trigonal CrMo$_2$ (P-3m1, #164), (0001) slab, 10.6 Å film; PBEsol; work function 3.97 eV
tetragonal VCu$_2$Se$_4$ (P-42m, #111); vdW-DF (remark: doubtful: it includes the strain energy of another functional's geometry); formation energy -0.31 eV per atom
tetragonal AlZnZr$_2$ (I4/mmm, #139), (100) slab, 6.4 Å film; LDA; density of states within about 0.2 eV of the Fermi level 1.061 states/eV per atom
barium nickelate (P6$_3$mc, hexagonal), hafnium substituting for nickel ($\mathrm{Hf_{Ni}}$), 1-in-6 replacement; PBEsol; calculated widest gap near the Fermi level 1.163 eV; calculated gap between filled and empty levels 1.163 eV
tetragonal PdCs$_2$H$_4$ (P4$_2$/mnm, #136); BLYP; shear modulus (Hill average) 4.39 GPa; Young's modulus (Hill average) 11.55 GPa; elastic constant C11 17.09 GPa; elastic constant C12 9.73 GPa; elastic constant C13 6.15 GPa; elastic constant C33 16.59 GPa
orthorhombic AlAgRuMo$_5$ (Pmm2, #25), point defect Sn$_\text{Al}$, 1 in 4; r²SCAN+rVV10; density of states within about 0.4 eV of the Fermi level 0.598 states/eV per atom
orthorhombic Ni$_5$Mn (Cmmm, #65), (100) slab, 5.2 Å film; HSE06 (remark: doubtful); work function 4.37 eV
tetragonal Rb$_2$SeF$_4$Br$_2$ (I4/mmm, #139), point defect Cs$_\text{Rb}$, 1 in 8; r²SCAN+D4 (remark: doubtful: it includes the strain energy of another functional's geometry); substitution energy 0.00 eV
orthorhombic Ga$_2$SrTe$_4$ (Cccm, #66), point defect Ba$_\text{Sr}$, 1 in 4; r2SCAN; calculated widest gap near the Fermi level 0.807 eV; calculated gap between filled and empty levels 0.807 eV [experimental value: undoped Ga2SrTe4 (I4/mcm): band gap = 0.93 eV (powder, 295 K, diffuse reflectance)]
tetragonal PtIr$_5$ (P4/mmm, #123), (110) slab, 7.7 Å film; PET-MAD-S 1.6 (machine-learned potential); surface energy 2.81 J/m²
monoclinic Ni$_6$Pt$_2$CoFe$_3$ (Pm, #6); EAM (force field); volume 11.4 Å³ per atom
orthorhombic Ga$_4$Zn$_3$MgBa$_2$ (C222, #21), point defect Co$_\text{Zn}$ (5-fold site), 1 in 9; r2SCAN; lattice constant a 6.412 Å; lattice constant b 6.409 Å; lattice constant c 11.03 Å; mean distance from the doped site to its 5 nearest neighbours 2.410 Å; change in volume per atom -1.055 %
orthorhombic In$_2$MgSr$_8$ (Immm, #71), (010) slab, 9.6 Å film; r²SCAN+D3(BJ); calculated band gap 0.00 eV
tetragonal NiTiGe$_2$ (P4/nmm, #129), (100) slab, 7.4 Å film; r2SCAN (remark: doubtful: it includes the strain energy of another functional's geometry); surface energy 1.70 J/m²
trigonal SrH$_2$S$_2$ (P-3m1, #164), neutral point defect V$_\text{Sr}$, 45-atom cell; r²SCAN+rVV10; net spin moment of the cell 2 μB
orthorhombic SnW$_2$TaS$_8$ (Imm2, #44), neutral point defect F$_\text{i}$, 24-atom cell; SOGGA11 (remark: doubtful: the cells may differ in a second way, such as a distortion that only some of them made, so their differences needn't come from the stated change); density of states within about 0.4 eV of the Fermi level 0.104 states/eV per atom
monoclinic SnGe$_2$Te$_6$ (C2/c, #15), (110) slab, 8.7 Å film; PBEsol; work function 5.11 eV
rhombohedral NbZr$_2$HfN$_4$ (R-3m, #166); optB88-vdW; density of states within about 0.2 eV of the Fermi level 0.355 states/eV per atom
Ti2VO6 (Pnnm), (100) surface, 9.3 Å film; optB88-vdW; net magnetic moment 0.11 μB per atom
orthorhombic HgCd$_2$Te$_3$ (Imm2, #44); MS-B86bl (remark: doubtful: it includes the strain energy of another functional's geometry); formation energy -0.37 eV per atom
orthorhombic RbH$_2$OF (Pnma, #62), point defect Se$_\text{F}$, 1 in 8; r2SCAN; substitution energy 5.45 eV
trigonal Mg$_6$Hg$_3$SeS$_5$Te$_3$ (P31m, #157); HSE06; mean electron effective mass 0.15 electron masses
tetragonal LaVO4 (I41/amd), Sb substituting for V, 1 in 6; HSE06; calculated widest gap near the Fermi level 4.725 eV; calculated gap between filled and empty levels 4.725 eV [experimental value: undoped LaVO4 (monoclinic monazite, P21/c): band gap = 3.4 eV (powder, 300 K, diffuse reflectance)]
MoReSn2S8 (P1), In substituting for Sn (site 1 of 2), 1 in 6; r²SCAN+rVV10; lattice constant a 3.330 Å; lattice constant b 6.201 Å; lattice constant c 12.35 Å; mean distance from the doped site to its 6 nearest neighbours 2.647 Å; change in volume per atom -0.085 %